MACE-MPA-0 (machine-learned potential) run on (100)-oriented GePdPtSi surface (Pmn21), 7.2 Å thick finished: surface energy per unit area = 1.22 J/m2
r2SCAN meta-GGA run on CdMoO6Te (P-421m), two-dimensional structure, 1-layer (remark: doubtful) finished: directionally averaged hole effective mass (harmonic mean) = 5.702 m_0
r2SCAN+SOC run on NaTl (Fd-3m), (001) surface, 5.8 Å film (remark: doubtful) finished: N(E) within ~0.2 eV of EF = 0.725 states/eV per atom
GFN1-xTB (tight binding) run on CSi4 (Cm), neutral vacant silicon site (VSi) (site 8 of 8), supercell of 30 atoms finished: N(E) within ~0.4 eV of EF = 0.256 states/eV per atom
r2SCAN+D4 run on AsIn3P2 (P3m1), silicon-for-phosphorus substitution (SiP) (site 2 of 2), site fraction 1/8 (remark: doubtful) finished: cell spin magnetic moment = 0.220 Bohr magnetons, maximum site-projected spin moment = 0.031 Bohr magnetons
DFT (PBE) run on Co2GeSi (P21), (001) surface, 4.5 Å film finished: vacuum work function = 4.59 eV
r2SCAN meta-GGA run on (001)-oriented Pt2Mo-type Ni2V surface (Immm), 7.5 Å thick finished: vacuum work function = 4.95 eV
DFT (PBEsol) run on WMoGeSi3 (P4mm), (110) surface, 9.1 Å film finished: mean nearest-neighbour (NN) spacing = 2.534 Å, geometric slab thickness excluding atomic radii = 7.325 Å, shortest nearest-neighbor distance = 2.480 Å
Stillinger-Weber (force field) run on ordered Mo0.5W0.5Te2, two-dimensional structure (remark: doubtful: the cell and its end members may not have kept one structure) finished: E_mix (reference: MoTe2 and WTe2 sheets of the same type) = 0.001 meV atom⁻¹
PBE0 run on CsRbPb2Cl3IBr2 (Pmm2) finished: theoretical band gap = 3.09 eV
DFT (PBEsol) run on (11-20)-oriented HgMgSeTe surface (R3m), 11.1 Å thick finished: electron affinity χ = 4.38 eV
HSE06@PBE run on (110)-oriented theta-Al2O3 surface, 11.4 Å thick finished: theoretical band gap = 4.99 eV [measured: bulk Al2O3 (θ, C2/m): band gap = 7.4 eV]
r2SCAN meta-GGA run on IrPt, thin film exposing the (010) face, about 8 Å thick, with cobalt in place of the outermost iridium finished: net magnetization = 0.67 μB per atom
DFT (PBE) run on N2SiZn (R3m) (remark: doubtful: it includes the strain energy of another functional's geometry) finished: E_f = -0.46 eV/atom
r2SCAN meta-GGA run on AuCu (P-6m2) finished: E_f = 0.04 eV/atom [measured: AuCu (P4/mmm): formation enthalpy = -18 kJ/mol, or -0.091 eV/atom]
LAK run on F6KNaTi (F-43m), barium-for-potassium substitution (BaK), site fraction 1/4 finished: cell spin magnetic moment = 1 Bohr magnetons, maximum site-projected spin moment = 0.241 Bohr magnetons
PET-MAD-S 1.6 (machine-learned potential) run on BiIn2Sb (P4mm), neutral indium antisite on the antimony site (InSb), 32-atom supercell, referenced to the pure elements (remark: doubtful: it includes the strain energy of another functional's geometry) finished: formation energy = 0.37 eV
DFT (PBEsol) run on Al4CuRu (I422) (remark: without LO-TO splitting) finished: ω_max(Γ) = 367 cm^-1
PET-OMat-S (machine-learned potential) run on BrHg2P (R3m), neutral bromine antisite on the phosphorus site (BrP), 28-atom supercell, referenced to the pure elements finished: formation energy = -1.83 eV
DFT (PBE) run on CoIrNi2Si4 (P21/m) finished: volume per atom = 12.8 Å^3/atom
DFT (PBE) run on InPdSn (P3m1), neutral tin antisite on the indium site (SnIn), supercell of 27 atoms finished: N(E) within ~0.4 eV of EF = 0.397 states/eV per atom
DFT (PBE) run on HfNi2Si2 (I4/mmm), (100) surface, 3.7 Å film finished: theoretical band gap = 0.00 eV
DFT (PBE) run on (11-20)-oriented AsB2Sb surface (R3m), 3.6 Å thick finished: surface energy per unit area = 0.85 J/m2
DFT (PBEsol) run on Al3AsSb2 (Cm), neutral aluminum antisite on the antimony site (AlSb), biaxially strained by -1% in the (001) plane, cell of 30 atoms (remark: doubtful) finished: cell spin magnetic moment = 0.497 Bohr magnetons, maximum site-projected spin moment = 0.043 Bohr magnetons
r2SCAN meta-GGA run on (10-10)-oriented GeHfO4 surface (P63mc), 5.2 Å thick finished: mean nearest-neighbour (NN) spacing = 1.767 Å, geometric slab thickness excluding atomic radii = 4.605 Å
WC run on (110)-oriented Al2Ru surface (I4/mmm), 8.8 Å thick finished: vacuum work function = 4.52 eV
DFT (PBEsol) run on (111)-oriented Cu surface, 10.3 Å thick finished: N(E) within ~0.2 eV of EF = 0.317 states/eV per atom
r2SCAN+rVV10 run on Bi2Se3 (Pnma) finished: theoretical band gap = 1.19 eV [measured: Bi2Se3 (trigonal layered, R-3m): band gap = 0.2 eV (optical measurement)]
DFT (PBEsol) run on (11-20)-oriented MgO3Pb surface (R3c), 5.4 Å thick finished: mean nearest-neighbour (NN) spacing = 2.058 Å, geometric slab thickness excluding atomic radii = 4.514 Å, shortest nearest-neighbor distance = 2.025 Å
DFT (PBE) run on Al5CuW2 (Cmmm), (110) biaxial strain, ε∥ = +1.6% finished: cell length a = 5.330 Å, length of lattice vector b = 5.435 Å, cell parameter along the c axis = 8.382 Å
DFT (PBE) run on Al3GaO8Zn2 (R-3m) (remark: doubtful) finished: directionally averaged hole effective mass (harmonic mean) = 0.848 m_0
DFT (PBE) run on ordered Mg0.75Zn0.25O (Pm-3m), silver-for-zinc substitution (AgZn), site fraction 1/4 finished: energy of substitution = 3.49 eV